Calculated properties

Within r2SCAN meta-GGA, Fe12Ga2SiGe (space group I4/mmm) (no spin) (remark: doubtful: it includes the strain energy of another functional's geometry) is found to have a ΔE relative to the FM-initialized calculation of 748.5 meV per Fe atom. Within HSE03, monoclinic LiFeI4 (space group P2/m, no. 10) (antiferromagnetic order between adjacent (001) planes) (remark: doubtful: a label or description may not fit the structure that was computed) is found to have a magnetization M of 0.00 Bohr magnetons per atom. SrAgTeCl (space group P4/nmm) was studied in r2SCAN meta-GGA, where its V/N equals 27.0 Å³ per atom. hexagonal KBaAs (space group P-62m, no. 189) was studied in N12, where its electron band mass equals 0.11 m_0. Within r2SCAN meta-GGA, hexagonal MnNiSi (external pressure of 1.5 GPa) (remark: doubtful) is found to have a V/N of 11.9 Å³ per atom. Within DFT (PBEsol), tetragonal potassium hexabromostannate (space group I4/m, no. 87) is found to have a median photon energy hν for optical transitions of 6.961 eV. Within rSCAN, BaY2FeO6 (space group R-3) is found to have a DOS within ~0.2 eV of EF of 0.467 states/eV per atom, a spin polarisation near the Fermi level of 100 % and a maximum site-projected spin moment of 3.521 μ_B. Experimentally, unstrained CH7N7O4 (Pc) has a volume of 9.59 Å³/atom (293 K, diffraction). CH7N7O4 (space group Pc) (-2% biaxial strain in the (001) plane) was studied in r2SCAN+D3(BJ), where its V/N equals 8.8 Å³ per atom. Experiment gives unstrained Sc2S3 (Fddd) a band gap of 2.8 eV. orthorhombic scandium(III) sulfide (space group Fddd, no. 70) (under biaxial strain of -1.2% in the (001) plane) was studied in DD-PBE0, where its calculated smallest valence-to-conduction band gap at the same k-point equals 1.859 eV. hexagonal WNi3 (space group P63/mmc, no. 194) was studied in RPA@r2SCAN, where its E_f equals 0.02 eV atom⁻¹. tetragonal Pt3AgIn2 (space group P4/mmm, no. 123) was studied in WC (remark: doubtful), where its 589 nm reflectivity equals 54.79 %, its refractive index at a wavelength of 589 nm equals 2.621 and its k (589 nm) equals 3.175. monoclinic C4H6N6O3 (space group C2/c, no. 15) (external pressure of 1 GPa) was studied in rVV10 (remark: doubtful), where its hole effective mass (harmonic mean over directions) equals 5.579 m_0. Within BEEF-vdW, Sc3RhCo2 (space group I4/mmm) (at 4.5 GPa) is found to have a magnetization M of 0.04 Bohr magnetons per atom. Within r2SCAN meta-GGA, cubic KBaBi (space group F-43m, no. 216) is found to have a bulk modulus K of 19 GPa. Within PBEsol+DMFT, trigonal Sr3HfTiMnO9 (space group P3m1, no. 156) is found to have a calculated band gap of 2.77 eV. Within DFT (PBEsol), orthorhombic TiPtGe2 (space group Pmc21, no. 26) (+1.5% [010] uniaxial strain) is found to have a V/N of 16.3 Å³ per atom.